## hexagonal SiC in P6₃/mmc, ε = +2% along [112̄0], all other strain components zero
DFT-LDA results
remark: without LO-TO splitting
top optical phonon: 770 cm-1
experiment: unstrained SiC (3-layer polytype, F-43m): highest zone-centre phonon = 795 cm⁻¹ (Raman)